Ru4CSi3 [#146] was studied in HSE06@PBE (remark: doubtful: the step to a band edge, which was taken from another method's bands, may not hold here), where its theoretical minimum direct energy gap equals 0.447 eV. Within WC, InGa3Al2P6 [#6] (under uniaxial strain of +1.5% in the [010] direction) is found to have a theoretical minimum direct energy gap of 1.455 eV. Al2SiO5 [C2/c] was studied in HSE06+D4, where its theoretical minimum direct energy gap equals 7.810 eV. Experiment gives Al2SiO5 (Pnma) a band gap of 9.1 eV (single crystal, XPS valence edge plus core-level electron energy loss onset). Within GFN1-xTB (tight binding), wurtzite CuCl [P63mc] (-1% biaxial strain in the (0001) plane) is found to have a theoretical minimum direct energy gap of 1.775 eV. As measured, unstrained CuCl (F-43m) has a band gap of 3.31 eV. Within HSE06@PBE, InGaO3 [#148] ((0001)-plane biaxial strain: +1.6%) is found to have a theoretical minimum direct energy gap of 3.276 eV. As measured, unstrained InGaO3 (β-Ga2O3 type, C2/m) has a band gap of 3.3 eV (approximate). Within HSE06@PBE, NaAg2SbS4 [I-42m] is found to have a theoretical minimum direct energy gap of 1.704 eV. Hf3TiO8 [#21] was studied in r2SCAN+rVV10, where its theoretical minimum direct energy gap equals 3.398 eV. Within DFT (PBEsol), CdIn2O4 [Fd-3m] (on the lattice of MnIn2O4) is found to have a theoretical minimum direct energy gap of 1.272 eV. Within HSE06@PBE, a free-standing 2D crystal of WSeTe (isotropic in-plane strain of -1.2%) is found to have a theoretical minimum direct energy gap of 1.852 eV. WSSe [#160] was studied in optB88-vdW, where its theoretical minimum direct energy gap equals 1.671 eV. As measured, WSSe (alloy, P63/mmc) has an optical gap of 1.77 eV (1 layer, micro-photoluminescence peak). cubic CsPbBr3 ((111)-plane biaxial strain: +1.5%) was studied in HSE06@PBE, where its theoretical minimum direct energy gap equals 1.919 eV. PbCd2SeTe2 [Imm2] was studied in HSE06 hybrid DFT, where its theoretical minimum direct energy gap equals 1.550 eV. CuBeN [#14] was studied in HSEsol, where its theoretical minimum direct energy gap equals 2.188 eV. Within DFT (PBE), WMoO6 [#123] is found to have a theoretical minimum direct energy gap of 0.238 eV. Na2HPO4 [#4] (under uniaxial strain of +1% in the [010] direction) was studied in r2SCAN meta-GGA, where its theoretical minimum direct energy gap equals 5.755 eV. Within HSE06 hybrid DFT, PbAl2TiO6 [P4/mmm] is found to have a theoretical minimum direct energy gap of 1.867 eV. 2H-SnS2 (under uniaxial strain of +2% in the [1-100] direction, other dimensions fixed) was studied in GW (G₀W₀@PBE), where its theoretical minimum direct energy gap equals 2.362 eV. In experiments on unstrained SnS2 (CdI2 type (C6), P-3m1), the smallest direct gap is 2.88 eV (direct transition, optical absorption). Within B3LYP, Pb4SSe3 [#25] is found to have a theoretical minimum direct energy gap of 1.440 eV. Within DFT (PBEsol), MgCd3Zn2S6 [#156] ((0001)-plane biaxial strain: +2%) is found to have a theoretical minimum direct energy gap of 1.295 eV. Within HSE06@PBE, SrAs2O6 [#162] is found to have a theoretical minimum direct energy gap of 5.603 eV. orthorhombic BaCl2 [Pnma] was studied in HSE06@PBE, where its theoretical minimum direct energy gap equals 6.361 eV. In2AlN3 [Cmc21] was studied in PBE+D4, where its theoretical minimum direct energy gap equals 0.686 eV. Within HSE06@PBE, Li6AsO5Cl [#216] is found to have a theoretical minimum direct energy gap of 5.659 eV. InAlO3 [#194] (in the unit cell of InGaO3) was studied in PBE0, where its theoretical minimum direct energy gap equals 4.257 eV.